Calculated properties

| Compound | Symmetry | Case | Functional | Remark | Result | experiment |
|---|---|---|---|---|---|---|
| ordered Sc0.25In0.75N | Pm-3m, no. 221 | - | PET-MAD-S 1.6 (machine-learned potential) | without LO-TO splitting | maximum zone-center phonon frequency (no LO-TO splitting) 502 cm^-1 | - |
| CuPt-ordered GaAs0.5Sb0.5 | - | - | PET-OMAD-S (machine-learned potential) | - | cell volume per atom 26 Å³/atom | - |
| ordered Si0.5Ge2.5N4 | Cc, no. 9 | -2.4% biaxial strain in the (001) plane | GGA-PBE | doubtful | directional harmonic mean hole mass ⟨1/mh*⟩⁻¹ 1.863 mₑ | - |
| ordered In0.5Ga0.5S | P-6m2, no. 187 | +1.5% biaxial strain in the (0001) plane | r2SCAN+rVV10 | - | strain energy 3.737 meV/atom; avg. in-plane stress (+ = tension) 1.726 GPa | - |
| wurtzite AlSb | - | - | LDA | without LO-TO splitting | maximum zone-center phonon frequency (no LO-TO splitting) 324 cm^-1 | AlSb (F-43m): highest zone-centre phonon 319 cm⁻¹ (infrared reststrahlen reflectivity) |
| ZrSSe | - | 2D sheet | HSE06@PBE | - | calculated band-gap energy 1.5 eV | - |
| ordered Cd0.25Zn0.75S0.5Se0.5 | R3m, no. 160 | - | r²SCAN | - | frequency of the lowest Γ-point optical mode (negative values denote imaginary frequencies) 37.67 cm^-1; average ε∞ 5.950; polarization-averaged long-wavelength refractive index 2.439 | - |
| ordered W0.5Mo0.5SSe | Pm, no. 6 | - | PBE+D3(BJ) | - | lattice parameter along the a axis 5.560 Å; unit cell dimension b 3.214 Å; cell parameter along the c axis 12.52 Å; ρ 7.452 g/cm³; mean NN distance 2.444 Å; conventional unit cell angle β 90.88 ° | - |
| Li2Mn3TeO8 | P6_3mc, no. 186 | - | PBE+U | - | cell volume per atom 11 Å³/atom | - |
| ordered Ge0.2Si0.8C | P3m1, no. 156 | - | GGA-PBE | without LO-TO splitting | maximum zone-center phonon frequency (no LO-TO splitting) 898 cm^-1 | - |
| ordered NiGe0.5Si0.5 | Pmn2_1, no. 31 | +1.2% uniaxial strain along [001] | GGA-PBE | - | cell volume per atom 13 Å³/atom | - |
| Zr2TiO6 | P-3m1 | at 3 GPa | GGA-PBE | - | volumetric strain -1.238 % | - |
| Ti-Mn-Os compound Ti2MnOs | Fm-3m, no. 225 | at 6 GPa | SCAN | - | electronic DOS in a window of about ±0.2 eV centered on the Fermi energy 0.508 states/eV per atom; mean magnitude of the group velocity on the Fermi surface 5.238 10⁵ m/s; spin polarization near the Fermi level -51.24 %; maximum local spin moment 0.896 μB | - |
| Pt4GeSi3 | R3m | - | GGA-PBEsol | - | cell volume per atom 15 Å³/atom | - |
| Mg5Hg2SeTe6 | Imm2, no. 44 | - | PET-MAD-S 1.6+D3(BJ) (machine-learned potential) | - | cell volume per atom 32 Å³/atom | - |
| ordered WS1.5Se0.5 | - | 2D sheet, -1% uniaxial strain in its plane, at right angles to a shortest lattice vector | optB88-vdW | doubtful | E_vac − E_VBM 5.5 eV | - |
| MoSe2 (molybdenum selenide) | - | 2D sheet | SevenNet-l3i5 (machine-learned potential) | - | frequency of the lowest Γ-point optical mode (negative values denote imaginary frequencies) 131.0 cm^-1 | - |
| ordered InGa0.5Al0.5O3 | R3, no. 146 | - | GGA-PBE | - | cell volume per atom 11 Å³/atom | - |
| HfMoNb2N4 | Pmm2 | - | GGA-PBEsol | - | ρ 10.22 g/cm³; mean NN distance 2.184 Å; lattice parameter along the a axis 2.971 Å; unit cell dimension b 5.507 Å; cell parameter along the c axis 5.126 Å; average Mo-site bond length (6 nearest neighbors) 2.185 Å | - |
| ordered Ge0.5Si0.5O2 | C222_1, no. 20 | - | GGA-PBE | - | lattice parameter along the a axis 7.179 Å; unit cell dimension b 7.186 Å; cell parameter along the c axis 7.119 Å; ρ 2.979 g/cm³; mean NN distance 1.655 Å | - |
| Co3NiSiPb | P3m1, no. 156 | -0.5% uniaxial strain along [0001] | GGA-PBE | - | magnetization M 0.4 Bohr magnetons per atom | - |
| Al3P2As | Imm2 | on the lattice of Ga3P2As | r2SCAN+D3(BJ) | doubtful | conduction-band effective mass 0.32 mₑ | - |
| In2AlN2Sb | P3m1 | - | r²SCAN | - | ρ 5.877 g/cm³; mean NN distance 2.174 Å; lattice parameter along the a axis 3.276 Å; cell parameter along the c axis 12.36 Å; average N-site bond length (4 nearest neighbors) 2.070 Å | - |
| ordered Hf0.5Zr0.5NiSi2 | Pm, no. 6 | +1.5% biaxial strain in the (001) plane | GGA-PBEsol | - | electronic DOS in a window of about ±0.2 eV centered on the Fermi energy 0.310 states/eV per atom; strain energy 4.497 meV/atom; avg. in-plane stress (+ = tension) 3.404 GPa | - |